{"formula": "Ti-Ag compound Ti2Ag3", "sg": "I4/mmm", "case": "at 10 GPa", "xc": "LDA", "net spin moment [μB per atom]": 0.0}
{"formula": "In3Ag2Co2Sb3", "sg": "P3m1", "xc": "PET-OMat-S (machine-learned potential)", "remark": "without LO-TO splitting", "maximum zone-center phonon frequency (no LO-TO splitting) [1/cm]": 201}
{"formula": "Ti-Pd-Ag compound TiPd2Ag4", "sg": "C2/m", "xc": "WC", "N(E) within ~0.2 eV of E_F [states/eV per atom]": 0.480}
{"formula": "Y-Ir-Zn compound YIr2Zn3", "sg": "P6/mmm", "xc": "PET-OMAD-S (machine-learned potential)", "remark": "without LO-TO splitting", "maximum zone-center phonon frequency (no LO-TO splitting) [1/cm]": 276}
{"formula": "Rb-K-Cu-Bi compound RbK4CuBi2", "sg": "R-3m", "xc": "r2SCAN", "single-crystal elastic constant C13 [GPa]": 4.33, "single-crystal elastic constant C33 [GPa]": 39.28, "single-crystal elastic constant C44 [GPa]": 0.69, "ν (Hill average)": 0.372}
{"formula": "tantalum titanium phosphide TaTi3P4", "sg": "C2", "case": "at 12 GPa", "xc": "PET-OMat-S (machine-learned potential)", "mean atomic volume [Å³ per atom]": 15}
{"formula": "titanium germanide TiGe", "sg": "P4/mmm", "xc": "rev-vdW-DF2", "mean atomic volume [Å³ per atom]": 16}
{"formula": "Pt-Pd-Co compound Pt3PdCo4", "sg": "P4mm", "case": "no spin", "xc": "HSEsol", "N(E) within ~0.2 eV of E_F [states/eV per atom]": 0.773}
{"formula": "LaBi2O4Cl", "sg": "P4/mmm", "case": "+1% biaxial strain in the (001) plane, other dimensions held", "xc": "PBEsol", "strong-absorption onset (α = 10 μm⁻¹) [eV]": 3.377, "reflectance (589 nm) [%]": 21.13, "refractive index at 589 nm": 2.699, "extinction coefficient κ (λ = 589 nm)": 0.079, "refractive index at 193 nm": 1.750, "extinction coefficient κ (λ = 193 nm)": 1.902}
{"formula": "Cr-Ni-Ag compound Cr2NiAg", "sg": "P4/mmm", "xc": "HSE06", "net spin moment [μB per atom]": 0.0}
{"formula": "Hf-Ta-Rh-Zn compound HfTa2Rh3Zn6", "sg": "Cmm2", "xc": "mTASK", "N(E) within ~0.4 eV of E_F [states/eV per atom]": 0.389}
{"formula": "cobalt platinum nickel silicide CoPtNi2Si5", "sg": "Imm2", "case": "+4.5% biaxial strain in the (001) plane", "xc": "HSE06", "calculated band gap [eV]": 0.0}
{"formula": "C28H18N2O2", "sg": "P2_1/c", "case": "at 4.5 GPa", "xc": "HSE06+D3(BJ)", "calculated E_g^dir [eV]": 0.656, "lab value": "C28H18N2O2 (P21/c): optical gap 1.7 eV (film, UV-vis absorption edge)"}
{"formula": "Cs3GeSb3", "sg": "Cm", "xc": "HSE06", "calculated band gap [eV]": 0.4}
{"formula": "Fe-Co-Sn compound Fe5Co2Sn", "sg": "I4/mmm", "xc": "PBEsol", "enthalpy of formation [eV/atom]": 0.0}
{"formula": "Nb-Co-Al compound Nb2Co3Al3", "sg": "P4mm", "case": "+2.25% uniaxial strain along [110]", "xc": "r2SCAN", "N(E) within ~0.2 eV of E_F [states/eV per atom]": 0.671, "ΔE vs. the undeformed cell [meV/atom]": 5.377, "stress along the uniaxial loading direction (positive for tension) [GPa]": 5.715}
{"formula": "In2AlBN4", "sg": "P-6m2", "xc": "vdW-DF3-opt1", "N(E) within ~0.2 eV of E_F [states/eV per atom]": 0.040}
{"formula": "C4H5BrClN3", "sg": "P-1", "case": "+4.5% biaxial strain in the (001) plane, other dimensions held", "xc": "r2SCAN+D3(BJ)", "ΔE vs. the undeformed cell [meV/atom]": 3.699, "⟨σ_∥⟩ (tension positive) [GPa]": 0.892}
{"formula": "Cu2ZnGeTe4", "sg": "Ama2", "case": "+1.5% uniaxial strain along [010], other dimensions held", "xc": "PBEsol", "calculated band gap [eV]": 0.0}
{"formula": "ScTiRh2", "sg": "P4/mmm", "xc": "PET-OMat-S (machine-learned potential)", "Hill shear modulus [GPa]": 56.79, "Hill-averaged Young's modulus [GPa]": 151.1, "single-crystal elastic constant C11 [GPa]": 246.5, "single-crystal elastic constant C12 [GPa]": 99.29, "single-crystal elastic constant C13 [GPa]": 108.8, "single-crystal elastic constant C33 [GPa]": 210.2}
{"formula": "ZnHg2S2Se", "sg": "C2", "xc": "r2SCAN+rVV10", "mean atomic volume [Å³ per atom]": 23}
{"formula": "erbium platinum antimonide ErPtSb", "sg": "P4_2/mmc", "xc": "rMS-RPBEl", "remark": "doubtful: it includes the strain energy of another functional's geometry", "energy relative to the F-43m ordering [meV/atom]": 347.6}
{"formula": "hafnium zirconium tantalum selenide HfZrTaSe6", "sg": "P3m1", "xc": "r2SCAN+D3(BJ)", "N(E) within ~0.2 eV of E_F [states/eV per atom]": 0.304}
{"formula": "ordered In0.5Ga0.5S", "sg": "P3m1", "case": "on the lattice of InGaSe2", "xc": "r2SCAN", "harmonic mean of the directional hole effective masses [m_e]": 0.749}
{"formula": "YOs3B2", "sg": "P6/mmm", "xc": "PBEsol", "enthalpy of formation [eV/atom]": -0.3}
{"formula": "Co-Ag compound CoAg7", "sg": "I4/mmm", "xc": "PBEsol", "N(E) within ~0.4 eV of E_F [states/eV per atom]": 0.655, "Hill shear modulus [GPa]": 40.39, "Hill-averaged Young's modulus [GPa]": 109.3, "highest spin magnetic moment among all atomic sites [μ_B]": 1.742, "ν (Hill average)": 0.354, "longitudinal sound velocity v_l (polycrystalline) [km s⁻¹]": 4.110}
{"formula": "titanium tantalum germanide TiTaGe", "sg": "I4/mmm", "xc": "PBEsol", "enthalpy of formation [eV/atom]": -0.5}
{"formula": "Nb-Ta-Mo compound Nb4Ta3Mo2", "sg": "P-3m1", "case": "at 4 GPa", "xc": "r2SCAN+SOC", "remark": "doubtful", "N(E) within ~0.2 eV of E_F [states/eV per atom]": 0.975}
{"formula": "Ag6SbNbS8", "sg": "P-4m2", "xc": "HSE06", "calculated E_g^dir [eV]": 2.751}
{"formula": "yttrium aluminum gallium nitride YAl2GaN4", "sg": "Cmmm", "xc": "DD-r2SCANH", "calculated E_g^dir [eV]": 3.808}
{"formula": "Mn-Ni-Pd-Cu compound Mn2Ni2PdCu", "sg": "I4/mmm", "case": "I4/mmm order with 67% unlike pairs", "xc": "r2SCAN", "enthalpy of formation [eV/atom]": -0.2}
{"formula": "Ir-Sn compound IrSn2", "sg": "Fm-3m", "xc": "PET-MAD-S 1.6 (machine-learned potential)", "Hill shear modulus [GPa]": 34.06, "Hill-averaged Young's modulus [GPa]": 92.60, "single-crystal elastic constant C11 [GPa]": 155.5, "single-crystal elastic constant C12 [GPa]": 86.80, "single-crystal elastic constant C44 [GPa]": 33.87, "ν (Hill average)": 0.359}